First-principles data

Q: What does r2SCAN+rVV10 give for a (11-20)-oriented rhombohedral Pd3Se8 surface in R-3?
A: The specific surface energy is 0.56 J/m².

Q: What does r2SCAN+rVV10 give for orthorhombic SrRhBi2 in Immm?
A: The calculated VBM–CBM gap is 0.00 eV.

Q: What does r2SCAN+rVV10 give for fcc Cu (no spin)?
A: The formation energy is 0.00 eV atom⁻¹.

Q: What does r2SCAN+rVV10 give for paraelectric LiNbO3 in R-3c?
A: The vertical energy gap from the conduction band edge to the next band up is 1.05 eV, the smallest energy separation to the next band among states near the valence band maximum is 0.00 eV, the minimum eigenvalue of the hole effective-mass tensor is 2.55 m_e, the hole effective mass in the heaviest direction is 2.65 m_e, the magnitude of the exchange splitting of the valence band edge is 0.00 eV and the energy separation between the highest and second-highest valence bands at the VBM k-point is 0.26 eV.

Q: What does HSE06 give for rhombohedral Mg3MoO6 in R3?
A: The calculated VBM–CBM gap is 3.86 eV.

Task: estimate the RPA, on RPBE's structures result for a (001)-oriented orthorhombic Sm3Pd2Ge3 surface in Cmcm (sites: 1).
Answer: hydrogen adsorption energy in the random phase approximation -0.47 eV

Q: What does r²SCAN give for hexagonal Ti2Be3Zn in P6_3/mmc?
A: The total magnetic moment per atom is 0.42 μ_B/atom.

Q: What does r²SCAN give for Ti3Re2Sn in P4/mmm?
A: The total magnetic moment per atom is 0.00 μ_B/atom.

Q: What does HSE06 give for Cd2TeBr3 in P21/c?
A: The calculated VBM–CBM gap is 3.05 eV.

Task: estimate the r²SCAN result for Y2MnCo2 in Immm.
Answer: ΔE for the lowest-energy site swap of two unlike atoms 0.33 eV

Task: estimate the HSE06 result for luzonite Ga3AlAs4 in P-43m.
Answer: p-type Fermi surface complexity factor calculated with the HSE06 hybrid functional 2.0, mh* in the lightest direction (HSE06) 0.42 m_e, HSE06 hole effective mass along the heaviest direction 0.42 m_e, smallest HSE06 direct gap between the top two valence bands near the band edge 0.00 eV, assured HSE06 complexity factor for holes 2.0 and assured hole density-of-states effective mass (HSE06) 0.68 m_e

Task: estimate the r²SCAN result for the (0001) surface of Ru4Ir3 in R-3m.
Answer: r2SCAN E_ads(H2O, molecular) -0.49 eV

Q: What does the study of a molecule's splitting in DFT (r2SCAN, on a path from the gas that only a learned potential relaxed) give for a (103)-oriented orthorhombic Zr2TiN surface in Immm (remark: on (103))?
A: The activation barrier Ea for dissociative adsorption of H2O(g) calculated with the r2SCAN functional is 0.00 eV.

Task: estimate the r²SCAN result for rhombohedral ordered Sr1.75Ca0.25MnFeO6 in R3m.
Answer: formation energy -2.43 eV atom⁻¹

Task: estimate the r²SCAN result for the (100) surface of KSbP2S6 in P21.
Answer: specific surface energy 0.15 J/m²

Q: What does r²SCAN give for tetragonal ordered Mg0.5Cd0.5SnAs2 in I-4?
A: The calculated VBM–CBM gap is 0.51 eV.

Q: What does r2SCAN+rVV10 give for tetragonal Tm4GaS3 in I4/mmm?
A: The V/N is 20.8 Å³/atom.

Q: What does r2SCAN+rVV10 give for TiSn2S4 in Pbam?
A: The total magnetic moment per atom is 0.00 μ_B/atom.

Task: estimate the r2SCAN+rVV10 result for a (102)-oriented tetragonal AgCu2AsTe4 surface in I-42m.
Answer: H adsorption energy with the functional used in this calculation -0.12 eV

Q: What does r²SCAN give for triclinic Li8NiTa7O24 in P1?
A: The formation energy is -2.57 eV atom⁻¹.

Q: What does the study of adsorption in HSE06+D4 (starting from r2SCAN's structures) give for a (112)-oriented tetragonal PrNi2Si2 surface in I4/mmm?
A: The H* adsorption energy ΔE_ads (hybrid DFT, HSE06+D4) is -0.646 eV.

Task: estimate the HSE06 result for triclinic Ga7Ti(BF4)8 in P1.
Answer: calculated VBM–CBM gap 1.47 eV

Task: estimate the r²SCAN result for Pr2Zn3Ge6 in Cmcm.
Answer: elongation of the Wulff shape 1.04, flatness of the equilibrium crystal habit 1.01, largest {hkl} Wulff area fraction 29 %, ⟨γ⟩_Wulff 0.99 J/m², formation energy of a 5-nanometer particle -0.291 eV atom⁻¹ and Wulff crystal sphericity 0.96

Task: estimate the optB86b-vdW result for rhombohedral SbAs in R3m.
Answer: V/N 26.1 Å³/atom
In the lab, SbAs (R-3m) shows a volume of 25.35 Å³/atom (diffraction).